Calculated properties

Calculations on tetragonal Hf$_2$GeAs$_3$ in P$\bar{4}$m2 with r²SCAN yield an E$_f$ of -0.79 eV/atom. With r2SCAN+rVV10, we obtain for cubic KNaSn$_2$O$_3$ in P2$_1$3 an E$_f$ of -1.58 eV/atom. Calculations on β-MgMoO$_4$ with r2SCAN+rVV10 yield an E$_f$ of -2.51 eV/atom. Experiment gives MgMoO4 (C2/m) a formation enthalpy of -1400 kJ/mol (298 K, Kubaschewski's thermochemical tables). Calculations on orthorhombic SrSiO$_3$ in P2$_1$2$_1$2$_1$ with r2SCAN+rVV10 yield an E$_f$ of -3.27 eV/atom. In experiments on SrSiO3 (C2/c), the formation enthalpy is -1633.9 kJ/mol (298 K). Calculations on triclinic Mg$_8$MoCd$_7$Sn$_{15}$BAs$_{32}$ in P1 with r2SCAN+rVV10 yield an E$_f$ of -0.24 eV/atom. Calculations on rhombohedral Tc$_8$Pt$_{32}$C in R$\bar{3}$m (NSP calculation) with r²SCAN yield an E$_f$ of -0.05 eV/atom. Calculations on tetragonal CsSc$_2$As$_2$ in I4/mmm with r2SCAN+rVV10 yield an E$_f$ of -1.13 eV/atom. With r2SCAN+rVV10, we obtain for tetragonal Ba$_2$La$_3$As$_3$S$_2$ in I4/mmm an E$_f$ of -2.05 eV/atom. With r2SCAN+rVV10, we obtain for monoclinic BaSnSeS in P2$_1$/c an E$_f$ of -1.47 eV/atom. Calculations on orthorhombic CuHg$_2$InS$_4$ in Pmn2$_1$ with r²SCAN yield an E$_f$ of -0.43 eV/atom. Calculations on tetragonal Ca$_2$OsO$_6$ in P4$_2$/mnm with r²SCAN yield an E$_f$ of -2.06 eV/atom. With r²SCAN, we obtain for trigonal KSc$_{29}$Zr$_6$As$_{28}$Te$_{14}$ in P$\bar{3}$ an E$_f$ of -1.45 eV/atom. With r²SCAN, we obtain for monoclinic Na$_2$NbO$_2$(AsO$_4$) in C2/c an E$_f$ of -2.21 eV/atom. Calculations on LiCu3SiSe4 in Pnma with r²SCAN yield an E$_f$ of -0.49 eV/atom. With r²SCAN, we obtain for orthorhombic Ti$_2$AlB$_2$ in Cmmm an E$_f$ of -0.83 eV/atom. Calculations on triclinic Mg$_4$In$_3$Al$_5$S$_{16}$ in P$\bar{1}$ with r2SCAN+rVV10 yield an E$_f$ of -1.29 eV/atom. Calculations on Mn2NiSi in F-43m with r²SCAN yield an E$_f$ of -0.30 eV/atom. Calculations on cubic Hf$_6$Pd$_{16}$Ga$_7$ in Fm$\bar{3}$m with r²SCAN yield an E$_f$ of -0.74 eV/atom. Calculations on rhombohedral Y$_3$Hf$_3$TiN$_8$ in R$\bar{3}$m with r²SCAN yield an E$_f$ of -1.87 eV/atom. With r2SCAN+rVV10, we obtain for HgBeTe2 in P4_2/m an E$_f$ of -0.19 eV/atom. Calculations on rock-salt BaO in Fm-3m with PBE0 yield an E$_f$ of -2.59 eV/atom. Experimentally, it has a formation enthalpy of -553.5 kJ/mol. With r²SCAN, we obtain for Zr3In2C2 in P-3m1 an E$_f$ of -0.77 eV/atom. With r2SCAN+D4, we obtain for Te2SO7 in Pmn21 an E$_f$ of -1.22 eV/atom. Calculations on trigonal Li$_2$VS$_2$ in P$\bar{3}$m1 with r2SCAN+rVV10 yield an E$_f$ of -1.36 eV/atom. Calculations on trigonal AlSi$_2$S in P$\bar{3}$m1 with HSE06 yield an E$_f$ of -0.48 eV/atom. With r²SCAN, we obtain for triclinic CaMg$_{15}$Ge$_{16}$AsN$_{31}$ in P1 an E$_f$ of -0.68 eV/atom. Calculations on Na2Nb2As2O in I4/mmm with GGA-PBEsol yield an E$_f$ of -0.94 eV/atom. With r²SCAN, we obtain for CaTe2O5 in Pbcn an E$_f$ of -1.73 eV/atom. Calculations on orthorhombic BaUPt$_2$ in Pmmn with r²SCAN yield an E$_f$ of -0.83 eV/atom. Calculations on trigonal Mg$_6$V$_2$O$_9$ in P$\bar{3}$1m with r2SCAN+U yield an E$_f$ of -2.85 eV/atom. Calculations on trigonal Rb$_4$Hf$_2$B$_7$N$_7$F$_{12}$ in P3 with r²SCAN yield an E$_f$ of -2.65 eV/atom. Calculations on orthorhombic Y$_3$TaO$_7$ in C222$_1$ with r²SCAN yield an E$_f$ of -3.71 eV/atom.